Computed values

[PET-OMat-S (machine-learned potential)] Sc3GaO (Pm-3m) (remark: without LO-TO splitting): highest-frequency Γ mode without LO–TO splitting = 499 cm-1
[HISS] V4Mn2Ir5Ru (I4/mmm) (remark: doubtful): V/N = 14.2 Å³ per atom
[PET-OMAD-S (machine-learned potential)] WMoRu3Ir3 (Amm2): lowest Γ-point phonon frequency excluding acoustic modes (imaginary reported as negative) = 105.3 cm-1
[HSE06] Zn2CdHgS3Se (Pm), (001) biaxial strain, ε = +1.2%: calculated band-gap energy = 1.52 eV
[HSE06] C2Si3 (C2/m): calculated band-gap energy = 0.00 eV
[r²SCAN] Sn4Se3Te (R-3m) (remark: without LO-TO splitting): highest-frequency Γ mode without LO–TO splitting = 155 cm-1
[AM05] Cu2CdGeTe4 (I-42m), -0.8% uniaxial strain along [001]: V/N = 28.2 Å³ per atom
[r²SCAN] Sc4Se5S (Pm): direction-averaged hole mass mh (harmonic mean) = 0.597 mₑ, highest Γ-point phonon frequency of the simulation cell = 335.6 cm-1, ΔH_mix relative to Sc2Se3 (P21/m) and Sc2S3 (P21/m) = -0.556 meV/atom
[HSE06] CdInSbSe (R3m): formation energy per atom = -0.46 eV per atom
[HISS] In3BN3P (P3m1): calculated band-gap energy = 0.68 eV
[r²SCAN] NbRu7 (P-6m2): electrical resistivity at 300 K = 17.0 micro-ohm cm
[PET-OMat-S (machine-learned potential)] Ga2O3 (Ia-3), at a pressure of 1.5 GPa: V/N = 10.3 Å³ per atom; vs lab value: Ga2O3 (C2/m) at ambient pressure: volume 10.44 Å³/atom (273 K, diffraction)
[BEEF-vdW] TiNbMoPt (F-43m) (remark: without LO-TO splitting): highest-frequency Γ mode without LO–TO splitting = 221 cm-1
[LDA] Ag2HfBr4Cl2 (C2/m): V/N = 25.3 Å³ per atom
[HSE06] SrSn4 (I4/mmm): V/N = 31.4 Å³ per atom; vs lab value: SrSn4 (Cmcm): volume 28.32 Å³/atom (293 K, diffraction)
[PBEsol] CaAuInGa (C2/m), at 4.5 GPa (remark: without LO-TO splitting): highest-frequency Γ mode without LO–TO splitting = 224 cm-1
[PBEsol] Na2La2Se3S (Cm): B0 = 37 GPa
[r²SCAN] FeCo4Mn (P6/mmm), uniaxial [0001] strain of +2.4% (remark: doubtful): total magnetic moment per atom = 0.93 Bohr magnetons per atom
[vdW-DF3-opt2] PdAuIn2 (P4/mmm), at a pressure of 10 GPa: V/N = 17.4 Å³ per atom
[MACE-MPA-0 (machine-learned potential)] NbCo4Al (F-43m): lowest Γ-point phonon frequency excluding acoustic modes (imaginary reported as negative) = 16.41 cm-1
[HSE06] Ti2AgAu5 (Cmmm): formation energy per atom = -0.22 eV per atom
[EAM (force field)] TiTaNi (Fmmm): V/N = 15.3 Å³ per atom
[r²SCAN] chalcostibite CuSbS2 (Pnma): longest center-to-vertex distance in the Sb coordination polyhedron = 2.585 Å
[TPSS] FeIr5 (Cmmm), +2.4% [100] uniaxial strain, lateral dimensions fixed: average DOS within approximately ±0.4 eV of the Fermi level = 1.058 states/eV per atom, maximum site-projected spin moment = 2.758 μB